crystal, symmetry, system, experimental value, functional, remark, result
Li4AgI5, Pna21, -, -, DFT-HSE06, -, calculated least direct gap 4.61 eV
W3ReC4, P-6m2, -, -, DFT-r2SCAN, -, net moment 0.00 μB/atom
Zn7Ni11AlCmO32, Cm, -, -, r2SCAN+U, the magnetic order is undecided, largest atomic moment 6.05 μB; magnetisation 0.16 T; lead of parallel spins over the best other order 0.0 meV per magnetic atom
CaCdF4, P-3m1, -, -, DFT-r2SCAN, -, energy of formation -3.38 eV/atom
rhombohedral CrCl3, R-3, -, CrCl3 (phase not stated): formation enthalpy = -133 kcal/mol (298 K), r2SCAN+rVV10, -, energy of formation -1.59 eV/atom
AgBi2O6, P42/mnm, -, -, DFT-PBEsol, -, volume 13.7 Å³/atom
Al5SbAs4, I-4, "neutral Al vacancy, Al-rich", -, r2SCAN+rVV10, -, defect formation energy 4.11 eV
Ni12P5, I4/m, -, volume = 11.15 Å³/atom (diffraction), DFT-r2SCAN, -, volume 10.8 Å³/atom